DFT results

Crystal & Symmetry & System & Method & Remark & Result & observed \\
\hline
Ga$_{2}$Cu$_{2}$Y & P4/nmm & neutral Ga vacancy defect (5-fold site), relative to the pure elements, supercell of 30 atoms & r²SCAN & - & formation energy E$_{f}$ 2.1 eV & - \\
Cs3Bi2Br9 & P-3m1 & Te substituting for Br (next to 2 Bi), 1 in 18 & HSE & - & theoretical width of the largest electronic gap close to E$_{F}$ 1.360 eV; theoretical HOMO-LUMO energy gap ΔE$_{HL}$ 0.782 eV; total spin magnetic moment of the cell 1 Bohr magnetons; highest spin moment of any atom 0.590 Bohr magnetons & undoped Cs3Bi2Br9 (P-3m1): optical gap 2.62 eV (powder, absorption edge) \\
EuHBr (europium hydride bromide) & P4/nmm & - & r2SCAN+SOC & - & highest spin moment of any atom 6.560 Bohr magnetons; highest atom-resolved orbital moment m$_{L}$ in absolute value 0.083 Bohr magnetons & - \\
CrMo$_{5}$Ti$_{2}$N$_{8}$ & P3m1 & - & PET-OMat-S (machine-learned potential) & - & ΔE$_{f}$ -0.7 eV atom⁻¹ & - \\
CoLi$_{2}$GeS$_{4}$ & Pc & - & r2SCAN+rVV10 & - & highest spin moment of any atom 2.450 Bohr magnetons & - \\
WB$_{2}$ (tungsten diboride) & R$\bar{3}$m & (11$\bar{2}$0) slab, 6.0-Å-thick slab & r²SCAN & - & surface formation energy 3.0 J m-2 & - \\
AlGa$_{4}$Ir & I4/mcm & - & AM05 & doubtful: it includes the strain energy of another functional's geometry & ΔE$_{f}$ -0.3 eV atom⁻¹ & - \\
TaZrN$_{3}$(100) slab & Pnma & 5.7-Å-thick slab & r²SCAN & - & surface formation energy 1.2 J m-2 & - \\